First-principles data

formula; space group; system; theory; result; observed
TaMoSi; P6̄2m, No. 189; -; HSE; E_form -0.63 eV/atom; -
TaNb4N5; Amm2; on the lattice of TaW4N5; r2SCAN+SOC; near-Fermi-level density of states (DOS, window half-width ≈ 0.2 eV) 0.062 states/eV per atom; -
Sr₂Pd₂Ag; C2/m, No. 12; -; AM05; near-Fermi-level density of states (DOS, window half-width ≈ 0.4 eV) 0.369 states/eV per atom; -
Ba₂Au; Fm3̄m, No. 225; -; GGA-PBEsol; minimum optical phonon frequency ω_min at the Γ point (imaginary modes negative) 74.70 1/cm; -
Ga₂Al₃O₈; C2/m, No. 12; -; optPBE-vdW; average volume per atom 10.1 Å³/atom; -
magnesite (magnesium carbonate); -; -; GLLB-SC; theoretical energy gap 8.51 eV; -
AlPOSe3; P1; -; HSE; theoretical energy gap 2.98 eV; -
HfGe; Pnma, No. 62; -; r²SCAN; "a-axis lattice constant 6.956 angstrom; b lattice parameter 3.921 angstrom; cell length c 5.326 angstrom; theoretical density 11.48 g cm⁻³; average nearest-neighbor distance 2.683 angstrom; average bond length from Ge to its 9 closest atoms 2.769 angstrom"; a = 7.066 Å (polycrystal, powder X-ray diffraction, on the paper's own axes)